First-principles data

| compound | symmetry | case | method | remark | result | experiment |
|---|---|---|---|---|---|---|
| BaTaRhO6 | P312 | - | r²SCAN | - | enthalpy of formation -2.3 eV per atom | - |
| PuSb | P4/mmm | - | r²SCAN | doubtful | lowest optical phonon frequency at Γ (imaginary shown as negative) 95.88 1/cm | - |
| MgIr2Pb2 | Pmmn | on the lattice of MgIr2Sn2 | r²SCAN | - | average distance from each atom to its closest neighbor 2.696 angstrom; d_avg (Pb site to first-shell neighbours) 2.901 angstrom | - |
| C3Br5AuClN | P21/m | - | LDA | doubtful: it includes the strain energy of another functional's geometry | enthalpy of formation 0.0 eV per atom | - |
| ordered Ti0.25Hf0.75S1.5Se0.5 | R-3m | - | PET-OMAD-S (machine-learned potential) | - | V/N 22 Å³/atom | - |
| Al2B2P3Sb | R3m | - | PET-MAD-S 1.6 (machine-learned potential) | - | Hill-averaged shear modulus GH 63.56 GPa; VRH Young's modulus 156.7 GPa; elastic stiffness coefficient c11 188.2 GPa; elastic stiffness coefficient c12 52.45 GPa; elastic stiffness coefficient c13 41.13 GPa; elastic stiffness coefficient c33 234.7 GPa | - |
| Ni3AgSb2Bi | Cm | - | optPBE-vdW | - | density of states within about 0.2 eV of the Fermi energy 0.446 states/eV per atom | - |
| Y4TiP5 | I4/m | - | OFR2 | - | density of states within about 0.2 eV of the Fermi energy 0.279 states/eV per atom | - |
| NbNiGe | Pnma | +2% biaxial strain in (001), no Poisson relaxation | r²SCAN | - | density of states within about 0.4 eV of the Fermi energy 0.603 states/eV per atom; E(ε) − E(0) 15.39 meV atom⁻¹; average in-plane normal stress (+ tensile, − compressive) 8.524 GPa | - |
| Hf3Co4Al | R-3m | - | PET-OMat-S (machine-learned potential) | - | V/N 15 Å³/atom | - |
| ordered In0.5Ga0.5Sb | P4/mmm | uniaxially strained by +2% along [110] | r²SCAN | - | V/N 26 Å³/atom | - |
| Ge2ZrTiO6 | Pm | on the lattice of Ge2HfZrO6 | SOGGA11-X | - | calculated E_gap 5.4 eV | - |
| Lu3ScSb4 | Pm-3m | uniaxially strained by -1.5% along [111] | PBEsol | doubtful | E(ε) − E(0) 0.071 meV atom⁻¹ | - |
| ordered Hf0.5Zr0.5Ni2 | F-43m | - | SevenNet-l3i5 (machine-learned potential) | - | enthalpy of formation -0.5 eV per atom | - |
| orthorhombic ZnGeN2 | - | - | r²SCAN | - | V/N 11 Å³/atom | volume = 11.40 Å³/atom (diffraction) |
| YbI2 | Pnma | same cell size and shape as EuI2 | HSE06 | - | calculated minimum direct band gap 3.328 eV; harmonic average of the effective mass of holes over crystal directions 3.793 m_0 | - |
| RbKNaAs | P63mc | same cell size and shape as RbKNaSb | PBEsol | - | compression modulus 8 GPa | - |
| NbCo2Sb | Fm-3m | - | SCAN | - | density of states within about 0.2 eV of the Fermi energy 0.465 states/eV per atom; ⟨vF⟩ 3.051 10⁵ m/s; spin polarisation of the electronic states near the Fermi level 76.06 %; maximum atom-resolved spin moment 1.523 μ_B | - |
| Al3BN3Sb | Amm2 | - | HSE06 | doubtful: it includes the strain energy of another functional's geometry | enthalpy of formation -0.6 eV per atom | - |
| WSi4C5 | R3m | - | PBEsol | - | V/N 11 Å³/atom | - |
| V4CrMn3 | P4/mmm | - | PET-OMat-S (machine-learned potential) | - | enthalpy of formation -0.3 eV per atom | - |
| Y4Ir3Au | P4/mmm | uniaxially strained by +2% along [100] | MACE-MPA-0 (machine-learned potential) | - | E(ε) − E(0) 1.827 meV atom⁻¹; σ (uniaxial, tension positive) 1.465 GPa | - |
| ordered Sn0.5Si0.5C | R3m | - | OFR2 | - | density of states within about 0.2 eV of the Fermi energy 0.220 states/eV per atom | - |
| Li4HF3 | Pm-3m | +1.5% uniaxial strain along [111] | HLE17 | - | calculated minimum direct band gap 8.693 eV | - |
| Pb2HfO4 | I4/mmm | at 12 GPa | LDA | - | calculated minimum direct band gap 1.750 eV | - |
| NbMoCdC | P-3m1 | - | PET-OMAD-S (machine-learned potential) | - | enthalpy of formation -0.2 eV per atom | - |
| CsAlCl2Br2 | R3m | - | HSE06@PBE | - | calculated E_gap 1.8 eV | - |
| PbMn2Cl6 | P-31m | +2% uniaxial strain along [0001], other dimensions held | r²SCAN | doubtful | effective mass of electrons 1.19 m_0 | - |
| SrCu2Se4 | I41/a | - | r²SCAN | doubtful: two programs disagree under PBEsol | calculated E_gap 0.0 eV | - |
| CaAl2 | R-3m | - | WC | - | calculated E_gap 0.0 eV | - |
| HfRh5Ni2 | I4/mmm | - | PET-OMat-S (machine-learned potential) | - | lowest optical phonon frequency at Γ (imaginary shown as negative) 113.5 1/cm | - |
| Pt2PbSi2 | P63/mmc | - | PET-MAD-S 1.6 (machine-learned potential) | - | enthalpy of formation -0.5 eV per atom | - |